Calculated properties

[DFT (LDA)] 2H-MoS₂, under 0.5 GPa pressure: volume = 17 Å³ per atom [experiment: MoS2 (P63/mmc) at ambient pressure: volume 17.73 Å³/atom (diffraction)]
[CHGNet 0.3.0 (machine-learned potential)] MgCdZn₂O₄ (magnesium cadmium zinc oxide) [P3m1], -2% [11̄00] uniaxial strain: energy relative to the unstrained cell = 1.328 meV/atom, uniaxial stress, positive in tension = -1.440 GPa